the Boltzmann equation for a metal (on r2SCAN's electron-phonon coupling, with PBEsol's spin-orbit correction) run on orthorhombic W₂CoB₂ (space group Immm, orthorhombic) finished: electron λ_mfp (300 K, r2SCAN, any SOC correction applied) = 5.8 nm, phonon-limited electrical resistivity at 300 K = 20.59 micro-ohm cm, r2SCAN square-wire resistivity ρ (w = 8 nm, T = 300 K, any SOC correction included) = 24.9 micro-ohm cm, electron Drude lifetime τ_D at T = 300 K from r2SCAN, with spin–orbit correction if any = 13.6 fs, resistivity anisotropy ρ_max/ρ_min (r2SCAN, with any spin-orbit correction) = 1.76, ρ_ph(300 K) along the best-conducting direction (r2SCAN, SOC-corrected where applicable) = 16.05 micro-ohm cm
r2SCAN+rVV10 run on trigonal SrAg₂Se₂ (space group P3̄m1, trigonal) finished: cell volume per atom = 24.4 Å^3/atom
r2SCAN meta-GGA run on zinc-blende magnesium selenide (space group F4̄3m, cubic) (remark: without LO-TO splitting) finished: highest-frequency Γ mode without LO–TO splitting = 274 cm-1
GGA-PBEsol run on tetragonal Ti₄MoTe₄ (space group I4/m, tetragonal), wavelength: 633, thickness: 10 finished: volume-normalized absorption cross-section of a small spherical particle in water, averaged over λ = 400–700 nm = 15.1 μm² per μm³, volume-normalized absorption cross-section of a small spherical particle in water, averaged over λ = 700–1350 nm = 5.5 μm² per μm³, avg. imaginary dielectric constant from band-to-band transitions (800–2500 nm) = 33.2
r2SCAN, Reuss's bound at 300 K run on CsCl-type FeCo finished: r2SCAN Reuss-averaged bulk modulus at 300 K = 193.0 GPa [experiment: bulk modulus = 188 GPa (300 K)]
rev-vdW-DF2 run on monoclinic BiTeSe₄ (space group P2/m, monoclinic) finished: cell volume per atom = 27.2 Å^3/atom
r2SCAN meta-GGA run on monoclinic Ba₅SrO₆ (space group C2/m, monoclinic) finished: ρ = 5.85 g/cc, energy relative to the most stable decomposition products = 13 meV/atom, cohesive energy (E_coh) = 5.20 eV/atom
Boltzmann equation in r2SCAN+rVV10 run on Ag2HgGeTe4 (space group I-4) finished: off-diagonal fraction κ_OD/κ_L at 300 K (BTE, r2SCAN) = 24.00 %, κ_L,max/κ_L,min at 300 K (r2SCAN, BTE) = 1.43, smallest principal value of the lattice thermal conductivity tensor at 300 K from the Boltzmann transport equation with r²SCAN = 0.32 W/(m·K), mean ratio of phonon line width to phonon frequency at 300 K (DFT-BTE, r2SCAN) = 7.30 %, average κ_L at 300 K (BTE, r2SCAN) = 0.41 W/(m·K)
r2SCAN+rVV10, from the optical spectrum run on tetragonal BaCdBi₂ (space group I4/mmm, tetragonal) finished: intraband plasma energy ħω_p = 3.65 eV
r2SCAN+rVV10 run on tetragonal MnSn₄(110) (space group I4/mmm, tetragonal) finished: E_surf = 0.76 J m⁻²
r2SCAN meta-GGA run on vacancy-ordered double perovskite rubidium hexachlorostannate(IV) (space group Fm3̄m, cubic) finished: formation energy from the elements = -1.76 eV/atom [experiment: formation enthalpy = -1529 kJ/mol, or -1.761 eV/atom (powder, 298 K, solution calorimetry)]
r2SCAN meta-GGA run on orthorhombic Pd₂Cu₅Ga(010) (space group Pbam, orthorhombic) finished: E_surf = 1.68 J m⁻²
r2SCAN meta-GGA run on rhombohedral CeThN₂ (space group R3̄m, rhombohedral) finished: incompressibility = 138 GPa
HSE06 hybrid DFT run on rhombohedral SrSn₂P₂ (space group R3̄m, rhombohedral) finished: theoretical band gap = 0.00 eV
r2SCAN meta-GGA run on orthorhombic AgCd₂AlSe₄ (space group Pmn2₁, orthorhombic), temperature: 300 finished: κ_ph ∥ c (300 K, BTE, r2SCAN) = 1.73 W/(m·K)
Eliashberg theory (on r2SCAN's linear response, with PBEsol's spin-orbit correction) run on tetragonal Ti₂WIn (space group P4/mmm, tetragonal) finished: electronic heat capacity coefficient calculated with r2SCAN, after any correction for spin-orbit interaction = 8.95 mJ/(mol K²), T_c (anisotropic Eliashberg, r2SCAN, any SOC correction included) = 1.1 K, electron-phonon mass enhancement parameter λ = 0.44, T_c from the isotropic Eliashberg equations using r2SCAN with any SOC correction applied = 0.7 K, intrinsic London penetration depth from r²SCAN, with any correction for spin-orbit coupling = 64 nm, clean-limit coherence length (r2SCAN, with any SOC correction) = 531 nm
HSE06 hybrid DFT run on orthorhombic Hf₃PtN (space group Pnma, orthorhombic) finished: theoretical band gap = 0.00 eV
r2SCAN meta-GGA run on trigonal BaLa₂O₂ (space group P3̄m1, trigonal) finished: cell volume per atom = 24.1 Å^3/atom
r2SCAN meta-GGA run on tetragonal ordered ZnSn₀.₅Ge₀.₅P₂(100) (space group I4̄, tetragonal) finished: E_surf = 0.88 J m⁻²
Boltzmann equation in r2SCAN+rVV10 run on rhombohedral InGeSe (space group R3̄m, rhombohedral) finished: off-diagonal fraction κ_OD/κ_L at 300 K (BTE, r2SCAN) = 0.00 %, κ_L,max/κ_L,min at 300 K (r2SCAN, BTE) = 8.52, smallest principal value of the lattice thermal conductivity tensor at 300 K from the Boltzmann transport equation with r²SCAN = 1.90 W/(m·K), mean ratio of phonon line width to phonon frequency at 300 K (DFT-BTE, r2SCAN) = 0.60 %, average lattice thermal conductivity at 300 K (r2SCAN+rVV10) = 11.41 W/(m·K)
r2SCAN's bands with HSE06's correction to the gap (with spin-orbit coupling) run on stannite Cu₂CdSiTe₄ (space group I4̄2m, tetragonal), temperature: 600, carriers: electrons, doping: 19 finished: theoretical band-gap energy (incl. SOC) = 1.12 eV
r2SCANh run on orthorhombic lanthanum titanium trioxide (space group Pnma, orthorhombic) finished: cell volume per atom = 12.5 Å^3/atom [experiment: volume = 12.52 Å³/atom (diffraction)]
rev-vdW-DF2 run on rhombohedral BiSbTe₃ (space group R3m, rhombohedral) finished: theoretical band gap = 0.12 eV
r2SCAN meta-GGA run on hexagonal CaZnGa₄ (space group P6/mmm, hexagonal) finished: cell volume per atom = 19.1 Å^3/atom
r2SCAN meta-GGA run on orthorhombic SrRh₂Al₁₀ (space group Cmcm, orthorhombic) finished: ρ = 4.35 g/cc, energy relative to the most stable decomposition products = -10 meV/atom, cohesive energy (E_coh) = 4.28 eV/atom, DOS(E_F) = 0.15 per eV per atom
r2SCAN+U run on BaCr3(P2O7)2 (space group P21/c) finished: shear modulus = 39 GPa, elastic modulus (E) = 96 GPa
r2SCAN meta-GGA run on monoclinic Zr₆N₅ (space group C2/m, monoclinic) finished: second-highest principal plasma energy divided by the highest = 0.99, solar absorptance of a flat surface = 33 %, visible light transmittance of a film 10 nm thick = 23 %, plasmonic figure of merit −ε′/ε″ at 633 nm = 0.60, R at 633 nm = 70 %, variation of reflectance R with polarisation at 633 nm = 2 points
HSE06 hybrid DFT run on monoclinic In₂TeS₄ (space group C2/m, monoclinic), carriers: both finished: HSE06 electron effective mass along the lightest direction = 0.14 mₑ, largest principal electron effective mass (HSE06) = 0.58 mₑ, assured DOS mass m_d* for electrons from HSE06 = 0.28 mₑ, N_v*K* (electrons, HSE06) = 1.2, assured electron complexity factor (HSE06) = 1.2, minimum vertical separation between the two lowest conduction bands near the CBM (HSE06) = 1.2 eV
r2SCAN+rVV10 run on orthorhombic Na₂SnS₂ (space group Pnma, orthorhombic) finished: cell volume per atom = 25.2 Å^3/atom
HSE06 hybrid DFT run on pyrite-type platinum diphosphide (space group Pa3̄, cubic) finished: theoretical min. direct gap = 2.12 eV
r2SCAN+D4 run on α-molybdic anhydride (space group Pnma, orthorhombic) finished: cell volume per atom = 12.6 Å^3/atom [experiment: volume = 12.68 Å³/atom (293 K, diffraction)]
r2SCAN meta-GGA run on tetragonal Nb₂CuSi₂(221) (space group P4/mbm, tetragonal) finished: E_surf = 1.80 J m⁻²